Computed values

Nb2MoRu9 (space group P-3m1); SevenNet-0 (machine-learned potential); volume 15 Å³/atom
Nb2Tl (space group I4/mmm); DFT (PBEsol); volume 19 Å³/atom
Heusler TiCo2Sn (space group Fm-3m); MS1; volume 14 Å³/atom [experimental value: volume = 14.02 Å³/atom (diffraction)]
WAlO4 (space group C2/m), (010) plane strained biaxially by -0.5%; PET-OMat-S+D3(BJ) (machine-learned potential) (remark: doubtful); volume 10 Å³/atom [experimental value: unstrained WAlO4 (C2/m): volume = 9.78 Å³/atom (diffraction)]
HfCr5Ga2 (space group P-4m2); DFT-LDA; volume 13 Å³/atom
ordered Ga0.5Al0.5As0.5Sb0.5 (space group Pmm2); PET-OMAD-S (machine-learned potential); volume 26 Å³/atom
AuSn2 (space group I4/mcm); HSE06 hybrid DFT (remark: doubtful: it relaxed to a cell whose proportions differ from the given one's by over 8%); volume 24 Å³/atom [experimental value: AuSn2 (Pbca): volume = 23.72 Å³/atom (diffraction)]
HfTi2C3 (space group P-3m1); HSE06 hybrid DFT; volume 13 Å³/atom
SrPtZn2Ga (space group Imm2); DFT-LDA; volume 19 Å³/atom
Au3Cu5 (space group Cmmm); HISS; volume 14 Å³/atom
scheelite strontium tungstate (space group I4_1/a); DFT-LDA; volume 14 Å³/atom
BeZn4S4Se (space group R3m); r2SCAN meta-GGA; volume 19 Å³/atom